Computed values

| Crystal | Symmetry | System | Functional | Remark | Result | experiment |
|---|---|---|---|---|---|---|
| TaMo2ReS8 | Pmm2, No. 25 | (010)-plane biaxial strain: -1.5% | rev-vdW-DF2 | - | DOS within ~0.4 eV of E_F 0.433 states/eV per atom; strain energy per atom 6.572 meV per atom; avg. in-plane stress (+ = tension) -3.578 GPa | - |
| In3GaTe2Se2 | C2, No. 5 | uniaxially strained by -0.8% along [001] | SevenNet-0 (machine-learned potential) | - | mean atomic volume 30.6 Å^3/atom | - |
| Ga4PN3 | P-43m, No. 215 | (111)-plane biaxial strain: -2% | GFN1-xTB (tight binding) | - | mean atomic volume 14.8 Å^3/atom | - |
| Ta2PtNiSi2 | P21/m, No. 11 | - | revPBE | - | DOS within ~0.4 eV of E_F 0.450 states/eV per atom | - |
| NiPdRh4S8 | F-43m, No. 216 | P = 3 GPa | MACE-MPA-0 (machine-learned potential) | - | mean atomic volume 16.6 Å^3/atom | - |
| Li8GeO6 | P63cm, No. 185 | - | PET-OMat-S (machine-learned potential) | - | mean atomic volume 9.6 Å^3/atom | volume = 9.37 Å³/atom (diffraction) |
| TaNb6C7 | R-3m, No. 166 | uniaxially strained by +2% along [11-20] | PBE | - | DOS within ~0.4 eV of E_F 0.375 states/eV per atom; strain energy per atom 6.195 meV per atom; uniaxial stress (tension positive) 8.824 GPa | - |
| Co5Pt2Cu | P3m1, No. 156 | - | PET-OMat-S (machine-learned potential) | - | arithmetic mean of the Voigt and Reuss shear moduli 85.00 GPa; Hill Young's modulus E_H 221.5 GPa; C11 337.9 GPa; C12 140.5 GPa; C13 105.2 GPa; C33 315.4 GPa | - |
| cubic barium titanate | Pm-3m, No. 221 | - | PBEsol | - | formation energy -3.22 eV atom⁻¹ | BaTiO3 (P4mm): formation enthalpy = -1659.8 kJ/mol (298 K) |
| Ni2GeSi | Pmc21 | +0.5% biaxial strain in the (010) plane | PBE | - | mean atomic volume 13.0 Å^3/atom | - |
| copper gallium oxide | Cmmm, No. 65 | Cmmm starting geometry, form 1 | PBE | - | net spin moment 0.01 μB per atom | - |
| rock-salt thallium bromide | Fm-3m, No. 225 | under uniaxial strain of +2.4% in the [001] direction, other dimensions fixed | HSE06@PBE | - | calculated min. direct gap 2.603 eV | unstrained TlBr (CsCl structure, Pm-3m): smallest direct gap = 3.02 eV (4.2 K, X6+ to X6-) |
| In2MnSnTe4 | I-42m, No. 121 | (001)-plane biaxial strain: +0.8% | MACE-MPA-0 (machine-learned potential) | - | strain energy per atom 0.305 meV per atom; avg. in-plane stress (+ = tension) 0.185 GPa | - |
| YInGa4Al2N8 | Pm, No. 6 | uniaxially strained by +1.2% along [100] | LDA | - | directional harmonic mean hole mass ⟨1/m_h*⟩⁻¹ 0.863 m₀ | - |
| BiNbTe2 | P-3m1, No. 164 | - | PBE | - | mean atomic volume 28.3 Å^3/atom | - |
| InAl3Sb4 | R3m, No. 160 | - | PET-OMat-S (machine-learned potential) | - | lowest ω_opt(Γ) (< 0 if imaginary) 31.16 cm-1 | - |
| WTeMo2O12 | P4, No. 75 | (100)-plane biaxial strain: -1.5% | PBE | - | calculated bandgap energy 0.80 eV | - |
| Mg2CdZn2O5 | R3m | - | PBE | - | calculated min. direct gap 0.639 eV | - |
| InGaPAs | R3m, No. 160 | (0001)-plane biaxial strain: -1% | GLLB-SC | - | calculated bandgap energy 0.68 eV | - |
| Heusler MnCo2Ge | - | - | r2SCAN | - | DOS within ~0.2 eV of E_F 0.332 states/eV per atom; average Fermi velocity 5.291 10⁵ m/s; electron spin polarization in an energy window around E_F 76.52 %; maximum site-projected spin moment 3.179 μ_B | ordered moment = 3.25 μB (for Mn, XMCD) |
| Ge3Si3N8 | C2, No. 5 | under uniaxial strain of +1% in the [100] direction, other dimensions fixed | PET-MAD-S 1.6 (machine-learned potential) | - | strain energy per atom 1.473 meV per atom; uniaxial stress (tension positive) 4.547 GPa | - |
| lithium carbonate | P63/mmc, No. 194 | - | r2SCAN | - | directional harmonic mean hole mass ⟨1/m_h*⟩⁻¹ 1.496 m₀ | - |
| CdCu3O4 | Pm, No. 6 | (001)-plane biaxial strain: +3.6% | PBEsol | - | unit-cell edge length a 5.365 Å; lattice constant b 3.425 Å; unit-cell parameter c 5.269 Å; mass density 6.360 g/cc; mean nearest-neighbour distance 1.955 Å; shortest O–neighbor distance in the first coordination shell 1.885 Å | - |
| In2GaPAs2 | P3m1, No. 156 | - | HSE06+D3(BJ) | - | calculated min. direct gap 0.268 eV | - |
| Li2SrHfGe2 | P-62m | - | PET-MAD-S 1.6+D3(BJ) (machine-learned potential) | - | mean atomic volume 19.8 Å^3/atom | - |
| ThAl | Cmcm, No. 63 | - | r2SCAN+SOC | - | mean atomic volume 26.8 Å^3/atom | - |
| CaCu5-type lanthanum pentanickel | - | P = 4 GPa | LDA | - | DOS within ~0.2 eV of E_F 1.160 states/eV per atom; maximum site-projected spin moment 0.000 μ_B | - |
| TeO2 | P212121 | - | HSE06@PBE | - | calculated min. direct gap 4.272 eV | TeO2 (alpha-TeO2 (paratellurite), P41212): smallest direct gap = 3.79 eV (powder, diffuse reflectance spectroscopy) |
| LuBiAl2O6 | Fm-3m, No. 225 | P = 9 GPa | r2SCAN | - | mean atomic volume 9.8 Å^3/atom | - |
| calcium zirconate | P4mm, No. 99 | - | MACE-MPA-0 (machine-learned potential) | doubtful: it relaxed to a cell whose proportions differ from the given one's by over 8%; without LO-TO splitting | highest-frequency Γ mode without LO–TO splitting 614 cm-1 | - |
| In2Al2N3P | Pmm2, No. 25 | under uniaxial strain of +3% in the [100] direction, other dimensions fixed | PET-OMAD-S (machine-learned potential) | - | strain energy per atom 8.746 meV per atom; uniaxial stress (tension positive) 6.118 GPa | - |
| GeSb2Se4 | R-3m | - | rVV10 | - | formation energy -0.04 eV atom⁻¹ | - |